| Formula | Space group | Case | Functional | Result | experiment |
|---|---|---|---|---|---|
| NiAs-type vanadium monotelluride | - | - | r2SCAN+rVV10 | net magnetic moment μ 0.00 Bohr magnetons per atom | - |
| MgZnF4 | Cmmm | - | DFT (r2SCAN) | B0 111 GPa | - |
| cubic Ca3SnTe4 | #221 | - | DFT (r2SCAN) | ρ 4.81 g cm⁻³; signed distance to the hull of all other phases (positive above) 5 meV atom⁻¹; cohesive energy per atom 3.83 eV/atom | - |
| tetragonal BaCu11 | #141 | - | DFT (r2SCAN) | ΔEf 0.04 eV/atom | - |
| orthorhombic Mn23B2C4 | #44 | - | DFT (r2SCAN) | ΔEf -0.04 eV/atom | - |
| X2-type Dy2SiO5 | - | - | DFT (r2SCAN) | ρ 7.05 g cm⁻³; signed distance to the hull of all other phases (positive above) 37 meV atom⁻¹ | - |
| trigonal BaIn2SiS6 | #144 | - | HSE06+D3 | net magnetic moment μ 0.00 Bohr magnetons per atom | - |
| BS | C2/m | - | rev-vdW-DF2 | average volume per atom 14.1 A^3/atom | - |
| ScHfCuAl3 | P-3m1 | - | DFT (r2SCAN) | net magnetic moment μ 0.00 Bohr magnetons per atom | - |
| orthorhombic Ac3MgIr | #44 | - | r2SCAN+rVV10 | theoretical Eg 0.00 eV | - |
| orthorhombic Ni2PtN | #63 | (010) surface, non-spin-polarized | DFT (PBEsol) | work function 5.29 eV | - |
| hexagonal TiB3O6 | #176 | - | DFT (r2SCAN) | net magnetic moment μ 0.00 Bohr magnetons per atom | - |
| orthorhombic TaNi2Te2 | #62 | - | optB88-vdW | ΔEf -0.34 eV/atom | - |
| tetragonal Li3Fe13Co32Sn14P2 | #115 | - | DFT (r2SCAN) | average volume per atom 12.8 A^3/atom | - |
| rhombohedral LiZr2Ta2C3O2 | #166 | - | DFT (r2SCAN) | net magnetic moment μ 0.00 Bohr magnetons per atom | - |
| trigonal GaAl3N4 | #156 | - | hybrid DFT (HSE06) | theoretical Eg 4.70 eV | Al0.75Ga0.25N (alloy, wurtzite, P63mc): band gap 5.25 eV (film, 300 K, deep-UV photoluminescence) |